DFT results

We ran r2SCAN meta-GGA on LaCeN3 (Cmcm, No. 63) and found that its bulk modulus is 147 GPa. When ScHf3C3 (P2/m, No. 10) is calculated with r2SCAN+rVV10, the bulk modulus is 177 GPa. When calcium iridate (P21/m, No. 11) is calculated with r2SCAN meta-GGA, the bulk modulus is 175 GPa. Measurements on CaIrO3 (Cmcm) find a bulk modulus of 180.2 GPa (powder, in situ x-ray diffraction under pressure). We ran r2SCAN+rVV10 on YAgTe2 (P3m1) and found that its bulk modulus is 49 GPa. When Ra3Ba13O16 (Im-3m, No. 229) is calculated with r2SCAN meta-GGA, the bulk modulus is 74 GPa. When Dy5Sc3Ir2In2 (F-43m, No. 216) is calculated with DFT (PBEsol), the bulk modulus is 76 GPa. When ScRu2OsAlSi3 (P-1, No. 2) is calculated with r2SCAN meta-GGA, the bulk modulus is 193 GPa. We ran r2SCAN meta-GGA on ReNi2 (Immm, No. 71) and found that its bulk modulus is 298 GPa. When KNi4P3 (P4/mmm, No. 123) is calculated with r2SCAN meta-GGA, the bulk modulus is 72 GPa. We ran r2SCAN+rVV10 on B9C2N9 (P1, No. 1) and found that its bulk modulus is 147 GPa. When Sr4Ti3GeO12 (Im-3m, No. 229) is calculated with r2SCAN meta-GGA, the bulk modulus is 191 GPa. When BaZn3O4 (P3121, No. 152) is calculated with r2SCAN+rVV10, the bulk modulus is 122 GPa. When ScHf6TaGe16 (C2, No. 5) is calculated with r2SCAN meta-GGA, the bulk modulus is 120 GPa. We ran r2SCAN meta-GGA on AcPdIn (Pnma, No. 62) and found that its bulk modulus is 72 GPa. When Cs2MgP2S6 (P21/c, No. 14) is calculated with r2SCAN+rVV10, the bulk modulus is 20 GPa. When Sc2Cu2Ag (I4/mmm, No. 139) is calculated with r2SCAN meta-GGA, the bulk modulus is 100 GPa. We ran r2SCAN meta-GGA on strontium thorate (R3c, No. 161) and found that its bulk modulus is 111 GPa. When MnGa6 (P21/m, No. 11) is calculated with r2SCAN meta-GGA, the bulk modulus is 60 GPa. We ran DFT (PBEsol) on CeZr2CN2 (C2/m) and found that its bulk modulus is 216 GPa. When Ni4RuAlTe2 (I4/mmm, No. 139) is calculated with r2SCAN meta-GGA, the bulk modulus is 33 GPa. When Na8Au2Te5Cl30 (P-1, No. 2) is calculated with r2SCAN+rVV10, the bulk modulus is 13 GPa. We ran r2SCAN+rVV10 on InMo3S3 (P63/m, No. 176) and found that its bulk modulus is 46 GPa. We ran r2SCAN+rVV10 on AgBe4Au7O16 (C2/m, No. 12) and found that its bulk modulus is 140 GPa. We ran r2SCAN meta-GGA on Mg3Mn2Ti5N10 (Cm, No. 8) and found that its bulk modulus is 232 GPa.